{"formula": "actinium dihydride", "sg": "Fm3̄m", "case": "[111] axis strained by -2.25%, remaining dimensions unchanged", "xc": "r2SCAN+rVV10", "near-Fermi-level density of states (DOS, window half-width ≈ 0.2 eV) [states/eV per atom]": 0.282, "average band velocity magnitude at EF [10⁵ m/s]": 6.051, "strain energy Es [meV per atom]": 3.565, "longitudinal stress in uniaxial tension (+) or compression (−) [GPa]": -2.898}
{"formula": "Fe₂CoPd", "sg": "P4/mmm", "case": "under biaxial strain of -2.4% in the (001) plane", "xc": "DFT (PBE)", "strain along the (001) plane normal [%]": 3.106}
{"formula": "MnFeCo₄Ni₂", "sg": "P3m1", "xc": "WC", "near-Fermi-level density of states (DOS, window half-width ≈ 0.2 eV) [states/eV per atom]": 1.122, "spin polarization near the Fermi level [%]": -30.01, "maximum local spin moment [μ_B]": 2.385}
{"formula": "ZnSnO2", "sg": "P4mm", "case": "at 6 GPa", "xc": "PBE+D2", "electron band mass [m0]": 0.43}
{"formula": "Ge₃Sn₃N₈", "sg": "Pm", "xc": "DFT (PBE)", "electron band mass [m0]": 0.14}
{"formula": "SnGeO₄", "sg": "Cmmm", "xc": "DFT (PBEsol)", "ΔHf [eV atom⁻¹]": -1.72}
{"formula": "In₂GaPSb₂", "sg": "I4̄m2", "case": "ε_[001] = +2%, uniaxial", "xc": "optB86b-vdW", "strain energy Es [meV per atom]": 1.744, "longitudinal stress in uniaxial tension (+) or compression (−) [GPa]": 0.963}
{"formula": "LuZn₃PAs₂", "sg": "P6̄m2", "case": "ε_[0001] = -0.5%, uniaxial", "xc": "PBEsol+U", "atomic volume [A^3/atom]": 24.1}
{"formula": "Ti3VO8", "sg": "Cmmm", "xc": "DFT (PBE)", "magnetization M [μ_B/atom]": 0.08}
{"formula": "NaCl-type sodium iodide", "xc": "DFT (PBEsol)", "electron band mass [m0]": 0.26}
{"formula": "PbCd₂ZnSe₄", "sg": "P3m1", "xc": "HSE06@PBE", "theoretical E_gap [eV]": 1.68}
{"formula": "Co₂PtPd", "sg": "Cmmm", "case": "ε_[001] = +1%, uniaxial", "xc": "DFT (PBE)", "lattice parameter along the a axis [Å]": 5.363, "cell parameter along the b axis [Å]": 7.411, "c [Å]": 2.707, "density [g/cc]": 12.95, "⟨dNN⟩ [Å]": 2.657, "shortest center-to-vertex distance in the Pt coordination polyhedron [Å]": 2.657}
{"formula": "ScIn₂AlN₄", "sg": "P4mm", "case": "ε_[110] = +1.6%, uniaxial", "xc": "PET-OMAD-S (machine-learned potential)", "atomic volume [A^3/atom]": 11.4}
{"formula": "indium trifluoride", "sg": "P3̄m1", "case": "at 12 GPa", "xc": "DFT (PBEsol)", "atomic volume [A^3/atom]": 11.6, "expt.": "InF3 (R-3c) at ambient pressure: volume 15.19 Å³/atom (diffraction)"}
{"formula": "SiGe₃", "sg": "P3m1", "xc": "DFT (PBE)", "atomic volume [A^3/atom]": 22.9}
{"formula": "Si2CGe", "sg": "R3m", "case": "-1.5% uniaxial strain along [0001]", "xc": "DFT (PBE)", "atomic volume [A^3/atom]": 15.3}